Compound & Symmetry & System & lab value & Functional & Remark & Result \\
\hline
WMoTe$_{4}$ & P$\bar{6}$m2, no. 187 & (0001) in-plane biaxial strain of +4.5%, no out-of-plane cell relaxation & - & rev-vdW-DF2 & - & electron effective mass 0.70 mₑ \\
BiSbSeTe2 & R3m & - & - & LDA & - & E$_{form}$ -0.22 eV per atom \\
YPbPS & P4/mmm, no. 123 & (001) in-plane biaxial strain of -4.5%, no out-of-plane cell relaxation & - & PW91 & doubtful & mean density of states in a window of roughly ±0.2 eV centred on E$_{F}$ 0.057 states/eV per atom \\
NiTaNbMo$_{3}$ & Cmm2, no. 35 & using the TiTaNbMo$_{3}$ cell parameters & - & LDA & - & mean density of states in a window of roughly ±0.2 eV centred on E$_{F}$ 0.782 states/eV per atom \\
Sc$_{5}$InN$_{6}$ & P2/m, no. 10 & ε$_{biax}$ = +1.6% in the (001) plane & - & PBEsol & - & electron effective mass 0.26 mₑ \\
NbTi$_{2}$VO$_{8}$ & Cm, no. 8 & - & - & r2SCAN & doubtful & hole effective mass m$_{h}$* harmonically averaged over directions 6.686 mₑ \\
Fe$_{3}$CoPd$_{3}$ & Imm2, no. 44 & using the Fe$_{3}$CoNi$_{3}$ cell parameters & - & PBEsol & - & mean density of states in a window of roughly ±0.2 eV centred on E$_{F}$ 1.309 states/eV per atom; electron spin polarization in an energy window around E$_{F}$ 1.73 %; max. atomic spin moment m$_{s}$ 2.449 μ_B \\
MoAs$_{2}$ (molybdenum diarsenide) & I4/mmm, no. 139 & - & - & rev-vdW-DF2 & - & mean density of states in a window of roughly ±0.2 eV centred on E$_{F}$ 0.698 states/eV per atom; avg. Fermi velocity v$_{F}$ 5.340 10⁵ m/s \\
AlSb (aluminium antimonide) & - & - & highest zone-centre phonon = 319 cm⁻¹ (infrared reststrahlen reflectivity) & PBEsol & without LO-TO splitting & maximum zone-center phonon frequency (no LO-TO splitting) 312 1/cm \\
HfTiV$_{2}$O$_{8}$ & Cm, no. 8 & - & - & PBEsol & - & magnetic moment per atom 0.17 Bohr magnetons per atom \\
rock-salt SrSe & Fm-3m & +2.4% uniaxial strain along [001] & - & PBEsol & - & hole effective mass m$_{h}$* harmonically averaged over directions 0.406 mₑ; elastic strain energy 4.846 meV atom⁻¹; uniaxial stress (+ tensile, − compressive) 2.125 GPa \\
SiC & P3m1 & - & SiC (27-layer polytype, R3m): volume = 10.34 Å³/atom (diffraction) & MEAM (force field) & - & cell volume per atom 10.4 Å³/atom \\
Rb$_{2}$SrCaBr$_{6}$ & P2$_{1}$/c, no. 14 & - & - & PBE & - & E$_{form}$ -2.08 eV per atom \\
Ti$_{5}$C$_{2}$N$_{3}$ & I4/mmm, no. 139 & -3% [001] uniaxial strain & - & GFN1-xTB (tight binding) & - & cell volume per atom 9.3 Å³/atom \\
InCuGa$_{2}$O$_{4}$ & P$\bar{6}$m2, no. 187 & ε$_{biax}$ = -1.6% in the (10$\bar{1}$0) plane & - & PBEsol & - & cell volume per atom 11.6 Å³/atom \\
ZnCd$_{2}$WN$_{4}$ & Pc, no. 7 & (001) in-plane biaxial strain of +1.5%, no out-of-plane cell relaxation & - & r2SCAN & - & avg. NN distance r$_{NN}$ 2.004 Å; minimum first-shell distance around W 1.874 Å; maximum first-shell W–neighbour separation r$_{max}$ 1.898 Å \\